r2SCAN+rVV10 gives GeTeSe (I2$_{1}$2$_{1}$2$_{1}$) a volume of 31 Å³ per atom.
r2SCAN gives InLa$_{3}$Po$_{6}$ (Cmc2$_{1}$) a volume of 40 Å³ per atom.
HSE06+D3 predicts that SrGeAs$_{2}$ (I$\bar{4}$2d) has a volume of 25 Å³ per atom.
r2SCAN predicts that Pd2Pt3Se5 (P-43m) has a volume of 20 Å³ per atom.
r2SCAN predicts that zincblende HgSe (F$\bar{4}$3m) has a volume of 30 Å³ per atom. Measurements on it find a volume of 28.15 Å³/atom (diffraction).
r2SCAN gives Zr2ZnIn3 (Cmmm) a volume of 21 Å³ per atom.
r2SCAN gives Al$_{2}$Mo$_{2}$GeSi (P4mm) a volume of 15 Å³ per atom.
r2SCAN+rVV10 gives NOF$_{3}$ (R3m) a volume of 14 Å³ per atom.
r2SCAN predicts that HoPd2B2C (I4/mmm) has a volume of 13 Å³ per atom.
r2SCANh gives M'-TaYO$_{4}$ a volume of 12 Å³ per atom. As measured, it has a volume of 12.25 Å³/atom (diffraction).
r2SCAN predicts that Ag$_{3}$GeF$_{7}$ (Cm) has a volume of 14 Å³ per atom.
r2SCAN predicts that Bi$_{2}$Sn$_{5}$Ni$_{6}$Hf$_{5}$Sc$_{2}$Ca$_{2}$Te$_{2}$ (I$\bar{4}$m2) has a volume of 22 Å³ per atom.
r2SCAN predicts that AgAsTeO$_{6}$ (P$\bar{3}$1c) has a volume of 13 Å³ per atom.
r2SCAN gives TaZr$_{3}$Hf$_{3}$GaO$_{16}$ (P1) a volume of 11 Å³ per atom.
r2SCAN+rVV10 gives MgAg$_{2}$O$_{4}$ (I4$_{1}$/a) a volume of 11 Å³ per atom.
r2SCAN gives BiLuCl$_{6}$ (Amm2) a volume of 25 Å³ per atom.
r2SCAN gives rhombohedral CaNbN2 (R-3m) a volume of 12 Å³ per atom.
r2SCAN gives Mo$_{8}$B$_{3}$ (P4) a volume of 13 Å³ per atom.
HSE06 predicts that SnPb$_{2}$GeTe$_{4}$ (R3m) has a volume of 32 Å³ per atom.
r2SCAN+U predicts that V$_{6}$Ti$_{4}$TlCsO$_{24}$ (P2$_{1}$) has a volume of 15 Å³ per atom.
r2SCAN+rVV10 predicts that TaAg$_{3}$Se$_{2}$S$_{2}$ (Pmn2$_{1}$) has a volume of 24 Å³ per atom.
r2SCAN predicts that rocksalt AmO has a volume of 16 Å³ per atom.
HSE06 predicts that ZrBi$_{2}$O$_{4}$S (P4/mmm) has a volume of 15 Å³ per atom.
r2SCAN gives ScHoB$_{4}$ (P6/mmm) a volume of 11 Å³ per atom.
r2SCAN+rVV10 predicts that Zr$_{3}$Ni$_{2}$S$_{6}$ (R3) has a volume of 18 Å³ per atom.
optB86b-vdW gives 1T-SiTe$_{2}$ a volume of 28 Å³ per atom.
r2SCAN gives VMo (Fd-3m) a volume of 14 Å³ per atom.
r2SCAN gives Re$_{2}$PbO$_{8}$ (P$\bar{3}$) a volume of 18 Å³ per atom. As measured, Re2PbO8 (P31m) has a volume of 15.33 Å³/atom (diffraction).
r2SCAN+rVV10 predicts that ThLa$_{2}$O (P4/nmm) has a volume of 25 Å³ per atom.
r2SCAN gives Ta$_{2}$Ti$_{6}$CN$_{7}$ (R$\bar{3}$m) a volume of 10 Å³ per atom.
r2SCAN+rVV10 gives olivine-type SnMg$_{2}$Se$_{4}$ a volume of 25 Å³ per atom.
r2SCAN gives CuCo (P$\bar{3}$m1) a volume of 11 Å³ per atom.